Simulation summary

Within r2SCAN, tetragonal TaTiSb [I4/mmm] is found to have a volume of 19.4 Å³/atom.
CsRbLi4AsP [Pmm2] was studied in PBEsol, where its volume equals 24.7 Å³/atom.
Within Stillinger-Weber (force field), HgZn2S2Se [Imm2] is found to have a volume of 22.4 Å³/atom.
Within PBEsol, tetragonal Ni₃LaSi [P4mm] is found to have a volume of 15.3 Å³/atom.
Within r2SCAN+SOC, tetragonal Ni₂B (dinickel boride) [I4/mcm] (under 8 GPa pressure) is found to have a volume of 8.3 Å³/atom. Measurements on Ni2B (I4/mcm) at ambient pressure find a volume of 8.82 Å³/atom (diffraction).
triclinic PbIn₂CaIBr₅ [P1] was studied in HSE06, where its volume equals 39.0 Å³/atom.
Within PET-OMAD-S (machine-learned potential), M-type lutetium orthotantalate is found to have a volume of 11.8 Å³/atom. Experiment gives LuTaO4 (P2/c) a volume of 11.92 Å³/atom (diffraction).
Within PBEsol, cubic IrTiTa₂ [Fm-3m] is found to have a volume of 15.9 Å³/atom.
Within LDA, tetragonal SnFe₆Ge [P4/mmm] is found to have a volume of 11.9 Å³/atom.
Within HSE06, tetragonal Bi₅In₂Ga₃ [I-4m2] is found to have a volume of 34.5 Å³/atom.
monoclinic BiSbTe [C2/m] (under 1 GPa pressure) was studied in r2SCAN+D3(BJ), where its volume equals 32.9 Å³/atom.
orthorhombic BaTa₂O₆ (barium metatantalate) [Pbam] was studied in SOGGA, where its volume equals 13.6 Å³/atom.
orthorhombic CuIrRuTa [Pmmm] was studied in PET-OMat-S (machine-learned potential), where its volume equals 14.5 Å³/atom.
Within r2SCAN+D3(BJ), hexagonal AlTi₂N [P6₃/mmc] (under biaxial strain of +0.5% in the (0001) plane) is found to have a volume of 12.9 Å³/atom.
Within PBEsol, RbAgGe2 [P4/mmm] is found to have a volume of 47.1 Å³/atom.
Within HSE06, La2PbTiO6 [R-3] is found to have a volume of 15.0 Å³/atom.
Within HSE06, tetragonal Ga₅NiLa [P4/mmm] is found to have a volume of 18.8 Å³/atom.
Within PBEsol, rhombohedral Al₃Ga₂In₂N₇ [R3m] is found to have a volume of 12.1 Å³/atom.
orthorhombic In₄N₂PAs [Pmm2] was studied in r2SCAN, where its volume equals 20.8 Å³/atom.
Within r2SCAN+rVV10, rhombohedral Ge₂SeTe [R3m] is found to have a volume of 26.8 Å³/atom.
Within PBEsol, NiAs-type CuSn (under biaxial strain of -1.2% in the (10-10) plane) is found to have a volume of 18.1 Å³/atom. In experiments on unstrained CuSn (P63/mmc), the volume is 19.33 Å³/atom (diffraction).
tetragonal Cd₂ZrY [P4/mmm] was studied in r2SCAN, where its volume equals 23.6 Å³/atom.
Within LDA, tetragonal lanthanum orthovanadate (under 4.5 GPa pressure) is found to have a volume of 14.1 Å³/atom. Measurements on LaVO4 (P21/c) at ambient pressure find a volume of 13.91 Å³/atom (diffraction).
CuGaS2 [P63/mmc] was studied in PBEsol, where its volume equals 19.0 Å³/atom. Experimentally, CuGaS2 (I-42d) has a volume of 18.72 Å³/atom (diffraction).
zinc-blende SiGe [F-43m] (under 6 GPa pressure) was studied in r2SCAN, where its volume equals 20.0 Å³/atom.
rhombohedral W₂Ta₃ [R-3m] was studied in OFR2, where its volume equals 16.9 Å³/atom.
tetragonal ZnAgNi₂ [P4/mmm] was studied in HSE06, where its volume equals 12.9 Å³/atom.
Within PET-OMat-S (machine-learned potential), monoclinic Sn₂Ge₃Si₃ [Cm] is found to have a volume of 25.2 Å³/atom.
tetragonal PbScMg₂ [P4/mmm] was studied in PET-OMAD-S (machine-learned potential), where its volume equals 22.1 Å³/atom.
In2Ga2SSe3 [Pm] (-3% biaxial strain in the (001) plane) was studied in r2SCAN+D4, where its volume equals 25.3 Å³/atom.
KNa2POS3 [Cm] (+4.5% biaxial strain in the (001) plane) was studied in PBEsol, where its volume equals 21.7 Å³/atom.
Within HSEsol, Ti2Pt2NiCuAl2 [P-4m2] is found to have a volume of 13.8 Å³/atom.